First-principles data

CaLa2Se4 (I-42d)
functional: HSE06, on the structure from HSEsol, of the electrons alone, at long wavelengths
refractive index from the HSE06 hybrid functional: 2.741
optical birefringence from the HSE06 hybrid functional: 0.014

Lu2GeO5 (Pnnm)
functional: HSE06, on the structure from r2SCANh, of the electrons alone, at long wavelengths
refractive index from the HSE06 hybrid functional: 1.713
optical birefringence from the HSE06 hybrid functional: 0.042

Nb4Cu2O11 (P21, monoclinic)
functional: HSE06, on the structure from r2SCAN+U, of the electrons alone, at long wavelengths
refractive index from the HSE06 hybrid functional: 2.384
optical birefringence from the HSE06 hybrid functional: 0.121

rock-salt PbTe (Fm-3m)
functional: HSE06, on the structure from r2SCAN+rVV10, of the electrons alone, at long wavelengths
refractive index from the HSE06 hybrid functional: 4.686
optical birefringence from the HSE06 hybrid functional: 0.000
observed: refractive index 5.67 (n_infinity, electronic long-wavelength limit)

VNb3O5 (P-1, triclinic)
functional: HSE06, on the structure from r2SCAN+U, of the electrons alone, at long wavelengths
refractive index from the HSE06 hybrid functional: 2.838
optical birefringence from the HSE06 hybrid functional: 0.091

chalcopyrite ZnSiAs2 (I-42d, tetragonal)
functional: HSE06, on the structure from r2SCANh, of the electrons alone, at long wavelengths
refractive index from the HSE06 hybrid functional: 3.196
optical birefringence from the HSE06 hybrid functional: 0.024
observed: refractive index 3.1 (experimental value quoted from a compilation)

PbGeTe2 (R3m, rhombohedral)
functional: HSE06, on the structure from r2SCAN+rVV10, of the electrons alone, at long wavelengths
refractive index from the HSE06 hybrid functional: 5.265
optical birefringence from the HSE06 hybrid functional: 0.148

Mo2V2LiNaO12 (P1, triclinic)
functional: HSE06, on the structure from r2SCAN+rVV10, of the electrons alone, at long wavelengths
refractive index from the HSE06 hybrid functional: 2.217
optical birefringence from the HSE06 hybrid functional: 0.447